DFT results

Crystal; Symmetry; experiment; Theory; Remark; Result
MgCdPb₂O₆; No. 146; -; PET-MAD-S 1.6 (machine-learned potential); -; elastic constant C44 47.97 GPa
FeGa₂Se₄; No. 121; -; PET-OMat-S (machine-learned potential); -; "elastic constant C44 25.75 GPa; Poisson's ratio (Hill average) 0.265; longitudinal speed of sound in a polycrystal 3.626 km/s; transverse speed of sound in a polycrystal 2.049 km/s; elastic Debye temperature 232.5 K"
Mg₅Cd₂O₇; No. 166; -; MACE-MPA-0 (machine-learned potential); -; elastic constant C44 69.57 GPa
Fe (iron); No. 225; "Fe (Im-3m): transverse speed of sound = 3.26 km/s (polycrystal), Debye temperature = 453 K (calorimetric, fit to whole heat capacity curve); Fe (phase not stated): longitudinal speed of sound = 5950 m/s, or 5.95 km/s (polycrystal, 293 K, isotropic, unbounded solid); Fe (α, Im-3m): Poisson's ratio = 0.29 (298 K)"; r2SCAN meta-GGA; doubtful; "elastic constant C44 266.8 GPa; Poisson's ratio (Hill average) 0.258; longitudinal speed of sound in a polycrystal 7.736 km/s; transverse speed of sound in a polycrystal 4.421 km/s; elastic Debye temperature 680.5 K"
Li₂HfWO₆; No. 146; -; SevenNet-0 (machine-learned potential); -; "elastic constant C44 87.12 GPa; Poisson's ratio (Hill average) 0.244; longitudinal speed of sound in a polycrystal 5.558 km/s; transverse speed of sound in a polycrystal 3.236 km/s; elastic Debye temperature 479.6 K"
Zn₂PBr; No. 160; -; PBE+D3(BJ); doubtful; "elastic constant C44 5.86 GPa; Poisson's ratio (Hill average) 0.337"
ordered Sn₀.₅Ge₀.₅; No. 164; -; PET-MAD-S 1.6 (machine-learned potential); -; "elastic constant C44 19.72 GPa; Poisson's ratio (Hill average) 0.303; Vickers hardness (empirical estimate) 3.253 GPa; longitudinal speed of sound in a polycrystal 3.758 km/s; transverse speed of sound in a polycrystal 1.999 km/s; elastic Debye temperature 215.3 K"
Ga₇P₆As; No. 160; -; PET-MAD-S 1.6 (machine-learned potential); -; "elastic constant C44 42.57 GPa; Poisson's ratio (Hill average) 0.238; Vickers hardness (empirical estimate) 7.271 GPa; longitudinal speed of sound in a polycrystal 5.693 km/s; transverse speed of sound in a polycrystal 3.339 km/s; elastic Debye temperature 402.3 K"
MgMnTe2; P-3m1; -; PET-OMat-S (machine-learned potential); not the ground state; "elastic constant C44 17.52 GPa; Poisson's ratio (Hill average) 0.312; longitudinal speed of sound in a polycrystal 3.707 km/s; transverse speed of sound in a polycrystal 1.936 km/s; elastic Debye temperature 218.3 K"
In₃PAsSb; No. 156; -; PET-OMat-S (machine-learned potential); -; "elastic constant C44 18.45 GPa; Poisson's ratio (Hill average) 0.295; Vickers hardness (empirical estimate) 3.182 GPa; longitudinal speed of sound in a polycrystal 3.756 km/s; transverse speed of sound in a polycrystal 2.024 km/s; elastic Debye temperature 214.7 K"
FeCoNi₂; No. 119; -; MACE-MPA-0 (machine-learned potential); -; "elastic constant C44 140.7 GPa; Poisson's ratio (Hill average) 0.290; longitudinal speed of sound in a polycrystal 6.083 km/s; transverse speed of sound in a polycrystal 3.307 km/s; elastic Debye temperature 490.6 K"
CoCu₅Sn₆; No. 148; -; SevenNet-l3i5 (machine-learned potential); -; "elastic constant C44 35.19 GPa; Poisson's ratio (Hill average) 0.391; longitudinal speed of sound in a polycrystal 3.608 km/s; transverse speed of sound in a polycrystal 1.525 km/s; elastic Debye temperature 193.0 K"
Al₂PdAu; No. 225; -; r²SCAN+rVV10; -; "elastic constant C44 76.19 GPa; Poisson's ratio (Hill average) 0.382"
CoNiCu₂; No. 166; -; EAM (force field); -; "elastic constant C44 58.28 GPa; Poisson's ratio (Hill average) 0.293; longitudinal speed of sound in a polycrystal 5.099 km/s; transverse speed of sound in a polycrystal 2.760 km/s; elastic Debye temperature 407.7 K"
CoCu₂Al₆; No. 164; -; PET-OMat-S (machine-learned potential); -; "elastic constant C44 40.32 GPa; Poisson's ratio (Hill average) 0.321; longitudinal speed of sound in a polycrystal 6.088 km/s; transverse speed of sound in a polycrystal 3.127 km/s; elastic Debye temperature 415.8 K"
YPb₃; No. 221; -; optB88-vdW; -; "elastic constant C44 14.97 GPa; Poisson's ratio (Hill average) 0.429; longitudinal speed of sound in a polycrystal 2.366 km/s; transverse speed of sound in a polycrystal 0.833 km/s; elastic Debye temperature 90.60 K"